Computed values

| crystal | symmetry | functional | remark | result | experiment |
|---|---|---|---|---|---|
| Cr5Si3 | I4/mcm, #140 | optB88-vdW | - | lattice constant a 9.076 angstrom; length of lattice vector c 4.582 angstrom | a = 9.17, c = 4.636 Å (tetragonal, X-ray diffraction) |
| marcasite-type RuSb2 | - | revPBE+D3 | - | lattice constant a 5.941 angstrom; lattice parameter b 6.647 angstrom; length of lattice vector c 3.148 angstrom | a = 5.951, b = 6.674, c = 3.179 Å (X-ray diffraction, on the paper's own axes) |
| YbAs | Fm-3m | optB86b-vdW | - | lattice constant a 5.747 angstrom | a = 5.698 Å (NaCl type) |
| rock-salt AgBr | Fm-3m | OFR2 | - | lattice constant a 5.698 angstrom | a = 5.775 Å |
| red bronze KMo3O9 | - | HSE06 | - | lattice constant a 15.258 angstrom; lattice parameter b 7.627 angstrom; length of lattice vector c 6.398 angstrom; beta 92.74 degrees | - |
| Y2Mo4O15 | P2_1/c, #14 | PBEsol | - | lattice constant a 6.765 angstrom; lattice parameter b 9.594 angstrom; length of lattice vector c 10.594 angstrom; beta 105.15 degrees | a = 6.811, b = 9.583, c = 10.512 Å (monoclinic, single crystal, 293 K, single-crystal X-ray diffraction, on the paper's own axes) |
| RuSe2 | Pa-3, #205 | optB88-vdW | - | lattice constant a 6.023 angstrom | a = 5.93 Å (C2 (pyrite type), diffraction) |
| RhGe | Pnma | r²SCAN+D4 | - | lattice constant a 5.649 angstrom; lattice parameter b 3.292 angstrom; length of lattice vector c 6.421 angstrom | a = 5.7, b = 3.25, c = 6.48 Å (diffraction, on the paper's own axes) |
| CdCl2-type NiCl2 | - | PBE | - | lattice constant a 3.494 angstrom; length of lattice vector c 20.014 angstrom | a = 3.465, c = 17.304 Å (single crystal, single-crystal X-ray diffraction) |
| CdI2-type VCl2 | P-3m1, #164 | rVV10 | - | lattice constant a 3.545 angstrom; length of lattice vector c 5.789 angstrom | a = 3.601, c = 5.835 Å (CdI2 type) |
| fluorite-type LaH2 | Fm-3m | revTPSS | - | lattice constant a 5.642 angstrom | a = 5.667 Å (fluorite, X-ray diffraction) |
| phenakite-type Li2BeF4 | - | HSEsol | - | lattice constant a 13.211 angstrom; length of lattice vector c 8.828 angstrom | a = 13.281, c = 8.888 Å (X-ray diffraction) |
| CsCl-type RhGa | - | revPBE+D3 | - | lattice constant a 2.987 angstrom | a = 3.01 Å (CsCl type) |
| BaTe4O9 | C2/c, #15 | r²SCAN0 | - | lattice constant a 19.594 angstrom; lattice parameter b 4.541 angstrom; length of lattice vector c 23.180 angstrom; beta 113.57 degrees | - |
| Ta5Ge3 | I4/mcm | PBEsol | - | lattice constant a 6.599 angstrom; length of lattice vector c 11.964 angstrom | a = 6.6, c = 12.01 Å (α, tetragonal) |
| ScCu2 | I4/mmm, #139 | HSE06 | - | lattice constant a 3.299 angstrom; length of lattice vector c 8.406 angstrom | - |
| zinc-blende ZnSe | F-43m, #216 | r²SCAN | - | lattice constant a 5.666 angstrom | a = 5.668 Å (300 K) |
| Na3MoO4Cl | P4/nmm, #129 | r²SCAN+D4 | - | lattice constant a 7.429 angstrom; length of lattice vector c 5.287 angstrom | a = 7.494, c = 5.341 Å (296 K, diffraction) |
| kamiokite (Fe2Mo3O8) | - | vdW-DF-cx | - | lattice constant a 5.766 angstrom; length of lattice vector c 9.806 angstrom | a = 5.775, c = 10.064 Å (hexagonal polar, 1.7 K, neutron powder diffraction) |
| orthorhombic Ag2CrO4 | - | HSE06 | - | lattice constant a 10.248 angstrom; lattice parameter b 6.993 angstrom; length of lattice vector c 5.657 angstrom | a = 10.065, b = 7.013, c = 5.538 Å (powder X-ray diffraction, on the paper's own axes) |
| matlockite-type BiOI | - | BEEF-vdW | - | lattice constant a 4.064 angstrom; length of lattice vector c 9.933 angstrom | a = 3.994, c = 9.149 Å (PbFCl type, 298 K) |
| CsCl-type TiCo | - | PBE | - | lattice constant a 2.985 angstrom | a = 2.996 Å (CsCl type (B2)) |
| antiferroelectric orthorhombic NaNbO3 | Pbcm, #57 | r²SCAN | - | lattice constant a 5.503 angstrom; lattice parameter b 5.579 angstrom; length of lattice vector c 15.452 angstrom | a = 3.915 Å (perovskite, on the paper's own axes) |
| Li2ZnGe | F-43m, #216 | B3LYP | - | lattice constant a 6.192 angstrom | a = 6.114 Å (cubic, single crystal, 173 K, single-crystal X-ray diffraction) |
| calcite-type CdCO3 | - | r²SCAN+D3 | - | lattice constant a 4.941 angstrom; length of lattice vector c 16.173 angstrom | a = 4.923, c = 16.287 Å (calcite type) |
| chromite (FeCr2O4) | - | r²SCAN0 | - | lattice constant a 8.348 angstrom | a = 8.37 Å (H1_1 (spinel type), diffraction) |
| Mn3Ta2O8 | I4_1/a, #88 | HSE06+D3 | D3 may have made this false | lattice constant a 11.157 angstrom; length of lattice vector c 9.738 angstrom | a = 11.273 Å (tetragonal anion-deficient fluorite-related, 300 K, powder neutron diffraction) |
| Lu5Ge3 | P6_3/mcm, #193 | SCAN | - | lattice constant a 8.194 angstrom; length of lattice vector c 6.134 angstrom | a = 8.24, c = 6.17 Å (hexagonal) |
| KOH | P21/c | BLYP | - | lattice constant a 6.189 angstrom; lattice parameter b 4.049 angstrom; length of lattice vector c 8.180 angstrom; beta 114.85 degrees | a = 5.947 Å (77 K, neutron powder diffraction, on the paper's own axes) |
| C15 LaPt2 | - | PBE | - | lattice constant a 7.864 angstrom | a = 7.781 Å (diffraction) |
| Th3N4 | R-3m, #166 | HSE06 | - | lattice constant a 3.856 angstrom; length of lattice vector c 27.387 angstrom | a = 3.875, c = 27.39 Å |
| monticellite (CaMgSiO4) | Pnma | revPBE | - | lattice constant a 11.330 angstrom; lattice parameter b 6.481 angstrom; length of lattice vector c 4.903 angstrom | a = 11.11, b = 6.389, c = 4.828 Å (diffraction, on the paper's own axes) |